In2GaAlSb4 [P-42m] | DFT (LDA) (remark: without LO-TO splitting) | highest Γ-point phonon frequency 305 1/cm
wurtzite boron nitride, +2% biaxial strain in (10-10), no Poisson relaxation | non-SCC DFTB (tight binding) (remark: without LO-TO splitting) | highest Γ-point phonon frequency 921 1/cm [experiment: unstrained BN (hexagonal, AA' stacking, P63/mmc): highest zone-centre phonon = 1366 cm⁻¹ (Raman spectroscopy)]
hexagonal InGaO3, [0001] axis strained uniaxially by -0.8% | DFT-PBEsol (remark: without LO-TO splitting) | highest Γ-point phonon frequency 658 1/cm
LiPdGa2 [Fm-3m, no. 225], cell parameters taken from LiPdAl2 | DFT (LDA) (remark: without LO-TO splitting) | highest Γ-point phonon frequency 371 1/cm
fluorite cadmium fluoride [Fm-3m, no. 225], at 12 GPa | DFT-PBEsol (remark: without LO-TO splitting) | highest Γ-point phonon frequency 357 1/cm [experiment: CdF2 (Fm-3m) at ambient pressure: highest zone-centre phonon = 315 cm⁻¹ (300 K, Raman scattering)]
α-silver gallium oxide | DFT-PBEsol (remark: without LO-TO splitting) | highest Γ-point phonon frequency 653 1/cm [experiment: highest zone-centre phonon = 674 cm⁻¹ (3-layer polytype, powder, Raman)]
fluorite-type SrCl2 [Fm-3m], +3% biaxial strain in the (001) plane, other dimensions held | PBE+D3(BJ) (remark: without LO-TO splitting) | highest Γ-point phonon frequency 178 1/cm
NaAsCO [R3m, no. 160] | DFT-PBEsol (remark: without LO-TO splitting) | highest Γ-point phonon frequency 1874 1/cm
Heusler ZrAu2In | PET-OMAD-S (machine-learned potential) (remark: without LO-TO splitting) | highest Γ-point phonon frequency 137 1/cm
In2GaN3 [Immm, no. 71] | WC (remark: without LO-TO splitting) | highest Γ-point phonon frequency 533 1/cm
PdTe2 (palladium ditelluride) [P-3m1, no. 164], at 1 GPa | DFT-PBEsol (remark: without LO-TO splitting) | highest Γ-point phonon frequency 187 1/cm
BaAuSb [P6_3/mmc, no. 194] | DFT-PBEsol (remark: without LO-TO splitting) | highest Γ-point phonon frequency 142 1/cm
half-Heusler LiAlSi, at 7.5 GPa | DFT-PBEsol (remark: without LO-TO splitting) | highest Γ-point phonon frequency 425 1/cm
rhombohedral antimony [R-3m, no. 166] | DFT-PBE (remark: without LO-TO splitting) | highest Γ-point phonon frequency 149 1/cm [experiment: highest zone-centre phonon = 149.8 cm⁻¹ (A7 (Sb-I), 300 K, Raman spectroscopy)]
rock-salt strontium oxide, under biaxial strain of -2% in the (001) plane | DFT-PBEsol (remark: without LO-TO splitting) | highest Γ-point phonon frequency 248 1/cm [experiment: unstrained SrO (Fm-3m): highest zone-centre phonon = 227 cm⁻¹ (infrared dielectric response)]
Ru5Pt [R32, no. 155] | SevenNet-l3i5 (machine-learned potential) (remark: without LO-TO splitting) | highest Γ-point phonon frequency 226 1/cm